compound; case; lab value; theory; remark; ω_max(Γ) [cm⁻¹]
WZ GaAs; +3.6% uniaxial strain along [0001]; GaAs (P63mc): highest zone-centre phonon 267 cm⁻¹ (nanostructure, Raman scattering at room temperature); PBEsol; without LO-TO splitting; 260